DFT results

Calculations on theta-Al2O3 in C2/m (+1.6% uniaxial strain along [010]) with HSE06@PBE yield a calculated band gap of 6.62 eV. In the lab, unstrained Al2O3 (θ, C2/m) shows a band gap of 7.4 eV.

With HSE06@PBE, we obtain for tetragonal MgSn5O6 in No. 99 a calculated band gap of 1.13 eV.

With LAK, we obtain for cubic GeHfO3 in No. 221 a calculated band gap of 1.82 eV.

With PBE+D2, we obtain for SnGeSeTe in Pm a calculated band gap of 0.25 eV.

Calculations on monoclinic HfZrTi2Si8 in No. 8 with LAK yield a calculated band gap of 0.00 eV.

With MS2, we obtain for hexagonal SiSn in No. 194 a calculated band gap of 0.00 eV.

Calculations on hexagonal WMoSe4 in No. 187 with GW (G0W0@PBE) yield a calculated band gap of 1.17 eV. Measurements on Mo0.5W0.5Se2 (monolayer, P63/mmc) find an optical gap of 1.57 eV (monolayer, 300 K, photoluminescence).

With DFT (PBEsol), we obtain for rhombohedral InAlO3 in No. 161 a calculated band gap of 2.40 eV.

With r²SCAN+rVV10, we obtain for SbMnO3 in I4mm a calculated band gap of 0.20 eV.

Calculations on tetragonal B2NAs in No. 115 (-1% biaxial strain in the (110) plane) with DFT (PBEsol) yield a calculated band gap of 0.00 eV.

Calculations on rhombohedral ScGaN2 in No. 166 (-1% biaxial strain in the (0001) plane) with DFT (PBEsol) yield a calculated band gap of 1.36 eV.

Calculations on rock salt rubidium chloride in No. 225 with r²SCAN+D3(BJ) yield a calculated band gap of 5.65 eV. Measurements on RbCl (Fm-3m) find a band gap of 8.2 eV (NaCl type).

With HSE06@PBE, we obtain for orthorhombic Pb2SSe in No. 38 a calculated band gap of 1.21 eV. As measured, PbS0.5Se0.5 (alloy, Fm-3m) has a band gap of 0.33 eV (300 K).

Calculations on tetragonal TiZrC2 in No. 123 with SCAN yield a calculated band gap of 0.00 eV.

Calculations on a two-dimensional crystal of GeSnS2Se2 with HSEsol yield a calculated band gap of 1.11 eV.

With DFT (PBE), we obtain for tetragonal AlScTa2O8 in No. 82 a calculated band gap of 3.52 eV.

Calculations on monoclinic HfSi5N8 in No. 6 with DFT (PBE) yield a calculated band gap of 2.91 eV.

Calculations on orthorhombic TaNbN2 in No. 51 (+1% uniaxial strain along [010], other dimensions held) with DFT (PBE) yield a calculated band gap of 0.00 eV.

Calculations on TaTiC2 in P-6m2 with DFT (PBEsol) yield a calculated band gap of 0.00 eV.

Calculations on wurtzite indium antimonide (+2% biaxial strain in the (10-10) plane, other dimensions held) with DFT (PBE) yield a calculated band gap of 0.00 eV. Experimentally, unstrained InSb (zincblende, F-43m) has a band gap of 0.17 eV (300 K).

Calculations on W2Re2S3Se5 in P3m1 with PW91 yield a calculated band gap of 0.00 eV.

With DFT (PBE), we obtain for cubic LaPbAlNbO6 in No. 216 a calculated band gap of 0.00 eV.

Calculations on rhombohedral Y3Pd4 in No. 148 (at 2 GPa) with DFT (PBE) yield a calculated band gap of 0.00 eV.

With HSE06@PBE, we obtain for GaAl3O6 in R3 a calculated band gap of 6.32 eV. As measured, GaAl3O6 (alloy, R-3c) has a band gap of 7.88 eV (film, XPS energy-loss onset).

Calculations on Ta3W2C5 in C2/m (on the lattice of Ta3Nb2C5) with DFT (PBEsol) yield a calculated band gap of 0.00 eV.

Calculations on tetragonal Sr2H2ClBr in No. 99 (+1.6% uniaxial strain along [100]) with DFT-LDA yield a calculated band gap of 3.69 eV.

With r2SCAN meta-GGA, we obtain for spinel CoNi2O4 in No. 227 a calculated band gap of 0.00 eV.

Calculations on Zr2InC MAX phase in No. 194 with DFT-LDA yield a calculated band gap of 0.00 eV.

Calculations on orthorhombic KLiTa2O6 in No. 25 with DFT (PBE) yield a calculated band gap of 2.17 eV.

With r2SCAN meta-GGA, we obtain for alpha-NaVO3 in C2/c (+1% biaxial strain in the (100) plane) a calculated band gap of 3.64 eV. In the lab, unstrained NaVO3 (C2/c) shows a band gap of 3.1 eV (powder, 295 K, diffuse reflectance).

Calculations on trigonal Ga3AsSb2 in No. 156 (+3% biaxial strain in the (0001) plane) with MS2 yield a calculated band gap of 0.00 eV.

Calculations on zinc blende cadmium selenide in No. 216 with GW (G0W0@PBE) yield a calculated band gap of 1.11 eV. As measured, it has a band gap of 1.7 eV (zincblende, 300 K).